Computed values

Crystal & Symmetry & System & Theory & Remark & Result & experiment \\
\hline
HfZrTiN$_3$(010) surface & Imm2, #44 & 4.4-Å-thick slab & revPBE & doubtful: it includes the strain energy of another functional's geometry & γ$_{surf}$ 1.2 J m-2 & - \\
β-Si$_3$N$_4$ & - & - & HSE06 & - & theoretical bandgap energy 5.7 eV & Si3N4 (amorphous): band gap = 5.0 eV (stoichiometric) \\
TlInS$_2$-II(11$\bar{2}$0) surface & - & 7.7-Å-thick slab & PBE & - & theoretical bandgap energy 1.1 eV & bulk TlInS2 (layered, C2/c): band gap = 2.28 eV (fundamental absorption edge) \\
Hf & - & (11-20) film, about 10 Å thick & PBE & doubtful & D(E) averaged from about 0.2 eV below to about 0.2 eV above E$_F$ 0.768 states/eV per atom & - \\
AlNbAs$_2$Br$_2$ & Pm, #6 & - & PET-MAD-S 1.6+D3(BJ) (machine-learned potential) & - & lowest Γ-point phonon frequency excluding acoustic modes (imaginary reported as negative) 67.88 cm^-1 & - \\
Y$_6$Sc$_4$InGaN$_{12}$ & C2/m, #12 & - & MACE-MPA-0+D3(BJ) (machine-learned potential) & - & E$_f$ -1.6 eV/atom & - \\
CdI2 & - & S substituting for I in a sheet, under +1% of biaxial strain in its plane, 12.5% S & LDA & - & vacuum work function 6.4 eV & - \\
B3N2P & P3m1 & - & PBEsol & - & bulk modulus 253 GPa & - \\